| Compound | Symmetry | expt. | Method | Atomic volume [Å3/atom] |
|---|---|---|---|---|
| indium monosulfide | P63/mmc | InS (Pnnm): volume 23.29 Å³/atom (diffraction) | DFT (LDA) | 25.2 |